First-principles data

| crystal | symmetry | case | functional | result | experimental value |
|---|---|---|---|---|---|
| MgAc$_2$SiO$_6$ | Fm-3m | - | HSE | computed energy gap 5.59 eV | - |
| Ag$_2$GeS$_3$ | Cmc2$_1$ | - | r2SCANh | volume per atom 22.4 A^3/atom | volume 22.06 Å³/atom (diffraction) |
| Cr$_2$La$_2$O$_5$ | P4$_2$/m | - | r2SCAN+U | largest site-resolved magnetic moment 2.84 μB; saturation magnetization 0.00 T; energy by which FM order is favored over the best competing order -201 meV per magnetic atom | - |
| Ra$_2$SiS$_4$ | P2$_1$/m | - | r2SCANh | net magnetization 0.00 μB/atom | - |
| NiBaGe | Pnma | - | r²SCAN | ΔH$_f$ -0.55 eV per atom | - |
| Tl$_2$SiTe$_3$ | P-1 | - | r²SCAN | net magnetization 0.00 μB/atom | - |
| CoFeF6 | P21/c | - | GGA-PBE | calculated density 3.45 g/cm^3; decomposition energy ΔE$_d$ (compound minus competing phases) 2 meV atom⁻¹; cohesive energy (E$_{coh}$) 4.09 eV per atom | - |
| SbSI | I41md | - | r²SCAN | volume per atom 36.3 A^3/atom | SbSI (Pnma): volume 29.49 Å³/atom (diffraction) |
| AgHgSI | Pmma | - | r2SCAN+rVV10 | computed energy gap 1.66 eV | - |
| Li2PdGa | F-43m | - | r²SCAN | net magnetization 0.00 μB/atom | - |
| MnLu$_2$Se$_4$ | Fd-3m | - | r2SCAN+rVV10 | computed E$_g$^dir 1.60 eV | - |
| TiLaTlO$_4$ | P4/nmm | - | HSE | computed energy gap 3.21 eV | - |
| Li2ZrTeO6 | R3 | - | the RPA on the volume (on PBEsol's orbitals) | RPA atomic volume 10.70 A^3/atom | volume 10.69 Å³/atom (diffraction) |
| AlAsO$_3$ | Pnma | - | r2SCAN+D4 | net magnetization 0.00 μB/atom | - |
| CdBa$_2$Sb$_2$ | Ibam | - | r²SCAN | ΔH$_f$ -1.08 eV per atom | - |
| Ti$_2$ON | I4$_1$/amd | - | r²SCAN | ΔH$_f$ -2.27 eV per atom | - |
| RhNiMg$_4$ | I422 | - | r²SCAN | ΔH$_f$ -0.26 eV per atom | - |
| AlLi$_3$H$_6$ | Pnn2 | - | r²SCAN | calculated density 1.05 g/cm^3; decomposition energy ΔE$_d$ (compound minus competing phases) 14 meV atom⁻¹; cohesive energy (E$_{coh}$) 2.56 eV per atom | AlLi3H6 (R-3): density 1.02 g/cm³ |
| Si$_2$N$_3$H | Cmc2$_1$ | - | HSE | computed E$_g$^dir 6.74 eV; calculated density 2.74 g/cm^3; decomposition energy ΔE$_d$ (compound minus competing phases) -18 meV atom⁻¹ | - |
| Ca2MnO3 | Fddd | - | HSE | computed energy gap 4.33 eV | - |
| OsYCa$_2$O$_6$ | P2$_1$/c | - | r²SCAN | calculated density 5.89 g/cm^3; decomposition energy ΔE$_d$ (compound minus competing phases) 4 meV atom⁻¹; cohesive energy (E$_{coh}$) 6.09 eV per atom | - |
| RhFeF$_6$ | R-3 | - | r2SCAN+U | volume per atom 12.1 A^3/atom | - |
| AlScLa$_2$O$_6$ | I4/m | - | GGA-PBE | volume per atom 12.2 A^3/atom | - |
| HgPb$_2$F$_6$ | P-62c | compare: mixture | PBE against the same mixture | formation energy from competing phases (GGA-PBE) 30 meV atom⁻¹ | - |